First-principles data

Within r²SCAN+rVV10, Cs$_{2}$N$_{2}$Br (C2/m, #12) is found to have a volume of 33.8 Å³/atom.
Within r²SCAN, Sc5HfP6 (C2/m) is found to have a volume of 18.6 Å³/atom.
C24H32Cl2N8O2Pt (P-1) was studied in r²SCAN+rVV10, where its volume equals 9.7 Å³/atom.
Within r²SCAN+rVV10, C$_{9}$H$_{5}$N$_{3}$S (P$\bar{1}$, #2) is found to have a volume of 10.7 Å³/atom. Experiment gives it a volume of 11.41 Å³/atom (293 K, diffraction).
Mg$_{2}$AgAuGa (P2$_{1}$/m, #11) was studied in r²SCAN, where its volume equals 18.2 Å³/atom.
Sc$_{3}$NiN (Cmcm, #63) was studied in r²SCAN, where its volume equals 15.8 Å³/atom.
Within r²SCAN, Yb$_{3}$Pd (Pnma, #62) is found to have a volume of 28.0 Å³/atom.
CoRh$_{2}$GeO$_{6}$ (R3, #146) was studied in r²SCAN+U, where its volume equals 10.2 Å³/atom.
Within r²SCAN+rVV10, Ag3CuI4 (I-42m) is found to have a volume of 32.4 Å³/atom.
Within r²SCAN, Ba$_{2}$Zn(BO$_{3}$)$_{2}$ (R$\bar{3}$m, #166) is found to have a volume of 12.5 Å³/atom. Experimentally, Ba2Zn(BO3)2 (Pca21) has a volume of 15.12 Å³/atom (diffraction).
Within r²SCAN+U+rVV10, RbCaTiCl$_{6}$ (C2/c, #15) is found to have a volume of 30.6 Å³/atom.
EuMnI4 (P2/m) was studied in r²SCAN+U+rVV10, where its volume equals 38.5 Å³/atom.